Calculated properties

We ran r²SCAN+rVV10 on BiCuS₂ (space group Pnma, #62) and found that its formation energy is -0.37 eV/atom. Experiment gives it a formation enthalpy of -138.2 kJ/mol (298 K, EMF).

When FeSi-type chromium monogermanide is calculated with DFT-PBEsol, the bulk modulus is 172 GPa.

When Ca₂(O₂)Cl₂ (space group C2/m, #12) is calculated with DFT-r2SCAN, the magnetic moment is 0.00 μB/atom.

When ordered AlAs₀.₅P₀.₅(110) surface (space group I-42d, #122) is calculated with r²SCAN+rVV10, the surface energy is 1.07 J/m2.

When NaTa₃N₅(023) surface (space group Cmcm, #63) is calculated with DFT-r2SCAN, the surface energy is 1.21 J/m2.

When orthorhombic magnesium silicon nitride (space group Pna2₁, #33) is calculated with r²SCAN+rVV10, the bulk modulus is 188 GPa. Experiment gives MgSiN2 (Pna21) a bulk modulus of 184 GPa (powder).

We ran DFT-r2SCAN on sodium hexathiohypodiphosphate (Na₄P₂S₆) (space group C2/m, #12) and found that its bulk modulus is 24 GPa.

When CsNiInF₆ (space group Imma, #74) is calculated with r²SCAN+U, the formation energy is -2.75 eV/atom.

When Na₄RhO₄ (space group I4/m, #87) is calculated with DFT-r2SCAN, the shear modulus is 27 GPa and the Young's modulus is 69 GPa.

When CuRuO₄ (space group Cmmm, #65) is calculated with DFT-HSE06, the largest atomic moment is 0.73 μB, the magnetisation is 0.00 T and the lead of parallel spins over the best other order is -11 meV per magnetic atom.

When ZrSnO₄ (space group Cmmm, #65) is calculated with G0W0 with the Bethe-Salpeter equation (from r²SCAN), the calculated optical gap by G0W0 and the Bethe-Salpeter equation is 4.09 eV, the energy of the lowest direct exciton by G0W0 and the Bethe-Salpeter equation is 4.09 eV and the calculated binding energy of the exciton that the optical gap counts is 0.27 eV.

When Sr₁₆V₁₂O₃₉ (space group P1, #1) is calculated with r²SCAN+U (remark: the magnetic order is undecided), the largest atomic moment is 1.31 μB, the magnetisation is 0.028 T and the lead of parallel spins over the best other order is -8 meV per magnetic atom.